| Crystal | Symmetry | Case | measured | Theory | Computed band gap [eV] |
|---|---|---|---|---|---|
| tetragonal beryllium sulphate (BeSO₄) | I4̄ | - | - | DFT (LDA) | 7.1 |
| cubic Sn₃Mg₈Si | Pm3̄m | - | - | DFT (PBEsol) | 0.0 |
| trigonal lanthanum sesquiselenide (La₂Se₃) | P3̄m1 | - | La2Se3 (I-43d): band gap = 2.3 eV | RPBE+D3 | 1.8 |
| rhombohedral tellurium trioxide (TeO₃) | R3̄c | - | band gap = 3.1 eV (reanalysis of a published diffuse reflectance spectrum) | hybrid DFT (HSE06) | 2.8 |
| WNb | Pm-3m | on the lattice of WMo | - | DFT (PBEsol) | 0.0 |
| tetragonal PtRhIr₂ | I4/mmm | - | - | DFT (PBE) | 0.0 |
| hexagonal cadmium sulphide | - | - | band gap = 2.4 eV (greenockite) | DFT (LDA) | 1.0 |
| cubic boron phosphide | - | - | band gap = 1.97 eV (zinc blende, single crystal, 298 K, indirect, electroluminescence) | revPBE | 1.3 |
| ε-HfH2 | I4/mmm | +1.6% biaxial strain in the (001) plane, other dimensions held | - | RPBE | 0.0 |
| tetragonal AlGa₂P₂N | I4̄m2 | - | - | DFT (LDA) | 0.6 |
| TaMo | Pm-3m | on the lattice of WMo | - | MS2 | 0.0 |
| famatinite (Cu₃SbS₄) | - | +0.75% shear, axes [110] and [001] | unstrained Cu3SbS4 (famatinite, I-42m): band gap = 0.74 eV (298 K) | vdW-DF2 | 0.0 |
| AlSb | F-43m | -1.5% uniaxial strain along [110] | unstrained AlSb (F-43m): band gap = 1.62 eV (300 K) | HSEsol | 1.6 |
| cubic InCs | Fd3̄m | - | - | optB88-vdW | 0.0 |
| cubic AlLiSi | F4̄3m | under biaxial strain of -2% in the (110) plane | - | DFT (PBEsol) | 0.0 |
| cristobalite-type boron phosphate | I4̄ | - | - | optB86b-vdW | 7.5 |
| rock-salt YS | Fm-3m | - | band gap = 0 eV (a metal, no gap) | AM05 | 0.0 |
| RbCl | Pm-3m | on the lattice of CsCl | unstrained RbCl (NaCl structure, Fm-3m): band gap = 8.5 eV | GW (G0W0@PBE) | 7.3 |
| BaS3 | P-421m | -3% biaxial strain in the (110) plane, other dimensions held | BaS3 (P-421m): band gap = 2.51 eV (nanostructure, diffuse reflectance) | HSE06@PBE | 2.3 |
| hexagonal RuMoNbC | P6̄m2 | - | - | DFT (PBEsol) | 0.0 |
| Al3BP4 | P-43m | - | - | SCAN | 1.3 |
| body-centered cubic sodium | - | under biaxial strain of +1% in the (110) plane | unstrained Na (bcc, Im-3m): band gap = 0 eV (a metal, no gap) | DFT (PBE) | 0.0 |
| γ-titanium aluminide | P4/mmm | +3% (001) biaxial strain, out-of-plane dimension fixed | unstrained TiAl (phase not stated): band gap = 0 eV (metallic, no gap) | DFT (r2SCAN) | 0.0 |
| cubic AuTa₃ | Pm3̄n | cell parameters taken from Zr₃Au | unstrained AuTa3 (A15, Pm-3n): band gap = 0 eV (a metal, no gap) | vdW-DF-C09 | 0.0 |
| zincblende beryllium selenide | - | at 20 GPa | BeSe (adamantine, F-43m) at ambient pressure: band gap = 4.3 eV (300 K) | hybrid DFT (HSE06) | 3.0 |
| Al3PSb2 | I-4m2 | - | - | revPBE+D3(BJ) | 0.9 |
| tetragonal Pd₂ZrSi₂ | I4/mmm | cell parameters taken from ZrNi₂Si₂ | - | DFT (LDA) | 0.0 |
| hexagonal SnKSb | P6₃mc | - | band gap = 0.54 eV (powder, diffuse reflectance) | hybrid DFT (HSE06) | 0.7 |
| molybdenum (Mo) | - | under biaxial strain of +1.6% in the (001) plane | unstrained Mo (Im-3m): band gap = 0 eV (a metal, no gap) | PW91 | 0.0 |
| tetragonal InScN₂ | P4̄m2 | +1% (001) biaxial strain, out-of-plane dimension fixed | - | rSCAN | 1.6 |
| löllingite-type ruthenium diarsenide | - | under biaxial strain of -1% in the (001) plane | unstrained RuAs2 (Pnnm): optical gap = 0.8 eV (300 K, direct, approximate) | PBE0@PBE | 1.5 |
| tetragonal Ga₂PAs | P4̄m2 | - | GaP0.5As0.5 (alloy, F-43m): band gap = 2.05 eV | HSE06@PBE | 2.0 |